Computed values

sX-LDA predicts that orthorhombic LaLuSe3 (Pnma) has a theoretical minimum direct energy gap of 2.660 eV.
LDA predicts that hexagonal Fe6GaSi (P-6m2) has a magnetic moment per atom of 1.26 μB per atom.
GAM predicts that AgCuCdSiS4 (I-4) has an electron band mass of 0.23 mₑ.
r²SCAN predicts that 21H-SiC (P3m1) (-1.5% biaxial strain in the (0001) plane) has a strain component in the direction normal to (0001) of 0.280 %.
PET-OMat-S (machine-learned potential) gives monoclinic BaBiO3 (C2/m) (-1.5% uniaxial strain along [001]) a strain energy of 1.777 meV atom⁻¹ and a σ (uniaxial, tension positive) of -2.187 GPa.
HSE gives cubic hydrogen chloride (Fm-3m) (P = 1.5 GPa) a theoretical bandgap energy of 0.00 eV.
PET-OMat-S (machine-learned potential) predicts that In2Ga3P4Sb (Cm) (+1.2% uniaxial strain along [010]) has an average volume per atom of 24.7 A^3/atom.
HSE predicts that cubic SrGa6 (Pm-3m) has a theoretical bandgap energy of 0.00 eV.
MACE-MPA-0 (machine-learned potential) predicts that tetragonal ordered In0.6Ga0.4N (I-4m2) has a single-crystal elastic constant C44 of 78.08 GPa, a VRH Poisson's ratio of 0.299, an empirically estimated Vickers hardness of 8.580 GPa, a polycrystalline longitudinal elastic wave velocity vl of 5.533 km/s, a transverse wave speed cT in a polycrystalline solid of 2.964 km/s and a Debye characteristic temperature from elastic data of 406.8 K.
SevenNet-0 (machine-learned potential) predicts that tetragonal Mn2Ru4SiGe (P4/mmm) has a VRH shear modulus G of 46.31 GPa, an aggregate Young's modulus Y (VRH) of 130.8 GPa, a single-crystal elastic constant C11 of 311.5 GPa, a single-crystal elastic constant C12 of 200.6 GPa, a single-crystal elastic constant C13 of 222.0 GPa and a single-crystal elastic constant C33 of 312.9 GPa.
HSE06+D3(BJ) predicts that triclinic C10H6Cl2N2S2 (P-1) (P = 4 GPa) has a theoretical minimum direct energy gap of 2.990 eV and a hole effective mass (harmonic mean over directions) of 2.982 mₑ.
HSE predicts that tetragonal CaY2GaO (P4/mmm) (remark: doubtful: it includes the strain energy of another functional's geometry) has a formation enthalpy of -1.46 eV atom⁻¹.
HSE06+D3 gives triclinic C4H5BrClN3 (P-1) (biaxial ε∥ = +4.5%, (001) plane) an a-axis lattice constant of 6.131 Å, a unit-cell parameter b of 7.645 Å, a unit cell dimension c of 8.107 Å, a ρ_calc of 1.954 g/cm3, an average nearest-neighbour interatomic distance of 1.236 Å and a d_min(Br–first shell) of 1.869 Å.
r2SCAN+D3(BJ) predicts that rhombohedral TiWS3Se (R3m) has a single-crystal elastic constant C33 of 49.95 GPa, a single-crystal elastic constant C44 of 12.66 GPa and a VRH Poisson's ratio of 0.246.
BEEF-vdW gives In4Sn4SbP3 (P-43m) a formation enthalpy of 0.32 eV atom⁻¹.
SevenNet-0 (machine-learned potential) gives trigonal Hf3CoNi2Si3 (P3m1) (+1.5% strain applied along the [0001] axis) an average volume per atom of 16.3 A^3/atom.
rVV10 gives triclinic C10H2CuF12O4 (P-1) a magnetic moment per atom of 0.03 μB per atom.
HSEsol predicts that rhombohedral LiFeHfSnO6 (R3) (remark: not the ground state) has a largest local magnetic moment (spin contribution) of 4.233 Bohr magnetons.
GGA-PBEsol predicts that Ag7Zr6F31 (R-3) (-0.5% uniaxial strain along [11-20]) has an average volume per atom of 12.4 A^3/atom. Measurements on unstrained Ag7Zr6F31 (R-3) find a volume of 12.61 Å³/atom (diffraction).
HSE12s predicts that orthorhombic Rh4CuAl3 (Pmmm) (P = 1.5 GPa) has a theoretical bandgap energy of 0.00 eV.
vdW-DF-cx predicts that Pb3RuFe2O9 (P4/mmm) (remark: doubtful: it includes the strain energy of another functional's geometry) has a formation enthalpy of -1.40 eV atom⁻¹.
HSE gives Zn3SeTe2 (C222) (-0.75% biaxial strain in the (001) plane) an a-axis lattice constant of 4.234 Å, a unit-cell parameter b of 7.138 Å, a unit cell dimension c of 9.564 Å, a ρ_calc of 6.093 g/cm3, an average nearest-neighbour interatomic distance of 2.603 Å and a d_min(Zn–first shell) of 2.545 Å.
r2SCAN+rVV10 gives Lu2Cu2SrPbS6 (Amm2) an electron band mass of 0.64 mₑ.
MACE-MPA-0+D3(BJ) (machine-learned potential) predicts that monoclinic titanium trisulphide (P21/m) (+1.5% [010]/[001] shear strain) (remark: doubtful) has a strain energy of 0.316 meV atom⁻¹ and a σ_shear of 0.393 GPa.
r²SCAN gives hexagonal Hf3S (P6322) a density of states within about 0.2 eV of the Fermi energy of 0.538 states/eV per atom, a VRH shear modulus G of 45.80 GPa, an aggregate Young's modulus Y (VRH) of 123.1 GPa, a single-crystal elastic constant C11 of 187.8 GPa, a single-crystal elastic constant C12 of 97.89 GPa and a single-crystal elastic constant C13 of 109.5 GPa.
HSE gives tetragonal GdBi2O4Cl (P4/mmm) (-3% biaxial strain in (001), no Poisson relaxation) a magnetic moment per atom of 0.88 μB per atom.
GGA-PBEsol gives Ta2NbGe3C6 (P3m1) a frequency of the lowest Γ-point optical mode (negative values denote imaginary frequencies) of 36.91 1/cm.
r²SCAN gives rhombohedral MnHgTe2 (R-3m) (UUDD spin arrangement) a density of states within about 0.4 eV of the Fermi energy of 0.506 states/eV per atom and a largest local magnetic moment (spin contribution) of 3.800 Bohr magnetons.
HSE gives Mo (Im-3m) (-2.25% biaxial strain in the (111) plane) a density of states within about 0.2 eV of the Fermi energy of 0.424 states/eV per atom and a mean carrier speed at the Fermi energy of 10.26 10⁵ m/s.
r²SCAN predicts that BaVAsO6 (P-31c) has a hole effective mass (harmonic mean over directions) of 1.464 mₑ and an energy difference ΔE with respect to the P312 ordered configuration of -0.140 meV atom⁻¹.
MACE-MPA-0 (machine-learned potential) predicts that Sr2Nb3O8 (C2/m) has an average volume per atom of 14.7 A^3/atom.
MACE-MPA-0 (machine-learned potential) gives cubic WAg (Pm-3m) (P = 9 GPa) (remark: without LO-TO splitting) an ω_max(Γ) of 171 1/cm.